Crystal, Symmetry, Case, experimental value, Functional, Cell volume per atom [Å^3/atom]
Co6WTi, "P4/mmm, no. 123", +2.25% equibiaxial strain in (001), -, EAM (force field), 12.5
Ni3CoSi2, "P21/m, no. 11", +2.4% equibiaxial strain in (001), -, LDA, 10.6
BiLiO3, "R-3c, no. 167", under 7.5 GPa pressure, -, SevenNet-l3i5 (machine-learned potential), 11.7
MgCd2ZnTe4, I-4, -, -, PBE, 34.0
InS, "I4/mcm, no. 140", +2.25% [110] uniaxial strain, unstrained InS (Pnnm): volume = 23.29 Å³/atom (diffraction), PET-OMat-S (machine-learned potential), 26.6
Ti2ZrHfO8, "P-4m2, no. 115", -0.8% equibiaxial strain in (110), -, PET-OMAD-S (machine-learned potential), 12.6
TiNb2TaC4, P2/m, -, -, PBE, 11.0
W2NbCN2, "Cm, no. 8", +1.5% equibiaxial strain in (001), -, rev-vdW-DF2, 10.7
Mo2NbTaS8, "Pm, no. 6", -3.6% [010] uniaxial strain, -, GFN1-xTB (tight binding), 16.1
TaSe2, "P63/mmc, no. 194", -, volume = 21.58 Å³/atom (diffraction), LDA, 21.0
MnHf3, "P4/mmm, no. 123", -, -, PBE, 19.0
TiZrBa2O6, "P4mm, no. 99", -, -, MACE-MPA-0 (machine-learned potential), 14.3
Mn3Co3Ni4, P4mm, -, -, MEAM (force field), 11.4
SnAl2BaO6, "R32, no. 155", under 7.5 GPa pressure, -, PBEsol, 10.6
Hf4Zr6Cr3Ge, P63/mmc, -, -, PBE, 20.2
ZrTiO4, P2/c, -, -, r²SCAN, 12.9